[DFT-PBEsol] SbFeO3 in R3c, Vac_{Fe}[0] center, 30-atom cell: largest spin moment on one atom = 3.730 μB
[DFT-PBEsol] MnHgSeTe in P3m1, (11-20) surface, 8.8 Å film (remark: not the ground state): largest spin moment on one atom = 4.164 μB
[DFT-PBEsol] orthorhombic yttrium chromite, (100) surface, 11.0 Å film (remark: not the ground state): largest spin moment on one atom = 2.213 μB
[DFT-PBEsol] YTiAl2O6 in R3, Pb_{Al} center (site 1 of 2), 25% Pb (remark: doubtful: the cells may differ in a second way, such as a distortion that only some of them made, so their differences needn't come from the stated change): largest spin moment on one atom = 0.190 μB
[mBJ] α-LiSiNO, Cd_{Li} center, 1 in 8: largest spin moment on one atom = 0.296 μB
[DFT-r2SCAN] ilmenite NiTiO3 in R-3, (0001) surface, 13.6 Å film (remark: not the ground state): largest spin moment on one atom = 1.609 μB
[DFT-PBE] CoRu in P4/mmm, (110) surface, 3.6 Å film (remark: doubtful): largest spin moment on one atom = 1.187 μB
[DFT-HSE06] GeSc2SeTe3 in Imm2, Vac_{Se}[0] center, 35-atom cell: largest spin moment on one atom = 0.223 μB
[DFT-PBEsol] manganese monoxide in R-3m: largest spin moment on one atom = 3.976 μB; vs experimental value: ordered moment 4.61 μB (for Mn, 2 K, neutron powder diffraction)
[DFT-PBE] FeAlGaF9 in P3m1: largest spin moment on one atom = 4.193 μB
[DFT (LDA)] CrMnAs2 in Pmc2_1: largest spin moment on one atom = 2.211 μB
[DFT-HSE06] Li4CuFeCl8 in C2/m: largest spin moment on one atom = 3.750 μB